Simulation summary

When BaAg2MgV2O8 (P-3) is calculated with HSE06, the computed minimum direct band gap is 4.54 eV.
When sodium bismuth titanate (P4mm) is calculated with HSE06, the computed minimum direct band gap is 3.91 eV. As measured, Bi0.5Na0.5TiO3 (rhombohedral perovskite, R3c) has a band gap of 3.07 eV (powder, UV-vis absorption).
When lead orthovanadate (C2/c) is calculated with HSE06, the computed minimum direct band gap is 4.13 eV and the computed energy gap including spin-orbit interaction is 3.94 eV.
We ran HSE06 on LiZnAsO4·H2O (Pna21) and found that its computed minimum direct band gap is 5.46 eV.
We ran HSE06 on MgZnSe2 (I-42d) and found that its computed minimum direct band gap is 3.06 eV.
When YP2O6F (I-42d) is calculated with HSE06, the computed minimum direct band gap is 7.85 eV.
When K2MgH4 (I4/mmm) is calculated with HSE06, the computed minimum direct band gap is 4.95 eV.
We ran HSE06 on Cs2Hg3Se4 (C222) and found that its computed minimum direct band gap is 1.22 eV. Experiment gives Cs2Hg3Se4 (Ibam) a band gap of 2.1 eV.